First-principles data

GaSb (I-4m2), (100) surface, 16.6 Å film by PBE+D3(BJ)+SOC → computed VBM–CBM gap 0.00 eV; vs measured: bulk GaSb (zinc blende, F-43m): band gap 0.72 eV (300 K, optical absorption)
zinc-blende ZnS (F-43m) by HSE → computed VBM–CBM gap 3.23 eV; vs measured: band gap 3.54 eV (zincblende, 300 K, direct)
2H-WTe₂, nanosheet, N = 2 layers by PBE0@PBE → computed VBM–CBM gap 2.07 eV; vs measured: WTe2 (1T'): band gap 0.06 eV (monolayer, film, epitaxial, approximate, spin-orbit gap, STS and ARPES)
antifluorite Li2Te (Fm-3m), (111) surface, 11.2 Å film by DFT-LDA → computed VBM–CBM gap 3.06 eV
α-quartz SiO₂(101̄0) slab, 11.4 Å slab by HSE06@PBE → computed VBM–CBM gap 4.50 eV; vs measured: bulk SiO2 (quartz, P3121): band gap 9.0 eV (approximate)
rh-In₂O₃(0001) slab, 12.1 Å slab by HSE06@PBE → computed VBM–CBM gap 2.68 eV; vs measured: bulk In2O3 (corundum (α), R-3c): optical gap 3.7 eV
cubic ordered Cd₀.₇₅Hg₀.₂₅S (P4̄3m, No. 215) by DFT-LDA → computed VBM–CBM gap 0.44 eV
tetragonal ordered Mg₀.₅Zn₀.₅Te (P4̄m2, No. 115) by WC → computed VBM–CBM gap 1.36 eV
w-AlN(112̄0) slab, 11.0 Å slab by HSE → computed VBM–CBM gap 4.18 eV; vs measured: bulk AlN (wurtzite, P63mc): band gap 6.28 eV (300 K)
Ga₂NAs, (112̄0)-oriented film, ~7 Å thick, indexed on the ordered crystal's axes, outermost As replaced by Sb by r2SCAN+rVV10 → computed VBM–CBM gap 0.76 eV
tetragonal ordered ZnTe₀.₅S₀.₅ (P4̄m2, No. 115) by HSE06@PBE → computed VBM–CBM gap 1.71 eV; vs measured: ZnTe0.5S0.5 (alloy): band gap 2.36 eV
orthorhombic InGa₂P₂As (Imm2, No. 44) by HSE06@PBE → computed VBM–CBM gap 1.50 eV
ScFeCl6 (R3), sheet, 1 layer by HSEsol → computed VBM–CBM gap 3.07 eV
perovskite BaZrS₃(001) slab (Pnma, No. 62), 10.6 Å slab by GGA-PBE → computed VBM–CBM gap 1.01 eV; vs measured: bulk BaZrS3 (distorted perovskite, Pnma): band gap 1.7 eV (powder, photoluminescence and diffuse reflectance)
cubic AlAs by r2SCAN+D3(BJ) → computed VBM–CBM gap 1.81 eV; vs measured: band gap 2.15 eV (zincblende, 298 K)
C2/c FeSiO₃ clinopyroxene(001) slab, 5.0 Å slab by PBE0 → computed VBM–CBM gap 2.61 eV